NaLi2PBr6 (R-3)
functional: r2SCAN+D3(BJ)-ATM
calculated band gap: 3.07 eV

CsSc2F7 (Cmmm)
functional: HSE06
calculated band gap: 7.93 eV

HfCo3B (Pm-3m)
functional: r²SCAN
calculated band gap: 0.00 eV

Ti2Mn3Fe (R-3m), in the Sc2Mn3Fe lattice
functional: PBEsol+DMFT
calculated band gap: 0.00 eV

Cu2Hg2Ga2TeS5 (P1), in the Cu2Hg2In2TeS5 lattice
functional: PBEsol
calculated band gap: 0.00 eV

NaMgSb (P4/nmm)
functional: CAM-B3LYP
calculated band gap: 4.07 eV

MnPt5 (P4/mmm)
functional: PBEsol+DMFT
remark: not the ground state
calculated band gap: 0.00 eV

HfAu4Ag (C2/m)
functional: HSE06
calculated band gap: 0.00 eV

Li5PTe (P4/mmm)
functional: HSE06
calculated band gap: 1.72 eV

Ga2Al3Se8 (C2/m)
functional: HSE06
calculated band gap: 0.00 eV

BaSrPBr (R3m)
functional: LAK
calculated band gap: 2.05 eV

CsK4Cl5 (Immm), in the CsRb4Cl5 lattice
functional: DD-RSH-CAM+SOC
calculated band gap: 8.59 eV

LuSeF (P6_3/mmc)
functional: HSE06
calculated band gap: 2.92 eV

Rb4KH5 (R-3m)
functional: HSE06
calculated band gap: 3.98 eV

M'-YTaO4, biaxially strained by +1% in the (100) plane
functional: r²SCAN
calculated band gap: 4.59 eV
observed: YTaO4 (P2/c): optical gap 5.1 eV (at an unstated temperature, from absorption and luminescence, on a powder)

Ni3In2Ge (P6/mmm)
functional: OFR2
calculated band gap: 0.00 eV

Hf2TaSi6 (C222)
functional: HISS
calculated band gap: 0.00 eV

GdInAl3 (I4mm)
functional: HSE06
remark: not the ground state
calculated band gap: 0.00 eV

TaNbPt2Pd8 (C2/m), +1.5% uniaxial strain along [100]
functional: HSE06
calculated band gap: 0.00 eV

InSn (P4/mmm)
functional: HISS
calculated band gap: 0.00 eV
observed: InSn (phase not stated): band gap 0 eV (a metal, no gap)

LuAl2Si2 (P-3m1), +1.6% biaxial strain in the (0001) plane
functional: PBEsol
calculated band gap: 0.00 eV

zinc-blende CdS (F-43m), +1% uniaxial strain along [001], other dimensions held
functional: TASK
calculated band gap: 2.57 eV
observed: unstrained CdS (sphalerite, F-43m): band gap 2.42 eV (298 K)

PdPbF6 (R-3), biaxially strained by -2% in the (0001) plane
functional: evGW0@r2SCAN
calculated band gap: 4.98 eV

Cs2HgPo2 (C2/m), uniaxial [001] strain of +1.5%
functional: HSE06
calculated band gap: 1.45 eV

Cs2Au2TeSe5 (C2)
functional: HSE06
calculated band gap: 1.85 eV

K2C4N4IBr (C2/m)
functional: r²SCAN
calculated band gap: 5.04 eV

ScGaN2 (Pmc2_1), in the ScAlN2 lattice
functional: HSE06
calculated band gap: 2.75 eV

In5P4Sb (I-4m2), biaxially strained by -3% in the (001) plane
functional: r²SCAN
calculated band gap: 0.38 eV

hexagonal Ga2S3, biaxially strained by -2% in the (0001) plane
functional: HSE06
calculated band gap: 2.96 eV
observed: unstrained Ga2S3 (Cc): band gap 3.2 eV

InGaAlP3 (Cm)
functional: r²SCAN
calculated band gap: 1.83 eV

Ba2AuAs (Fm-3m)
functional: LDA
calculated band gap: 0.48 eV

La3SbBiAs (C2/c)
functional: r²SCAN
calculated band gap: 0.00 eV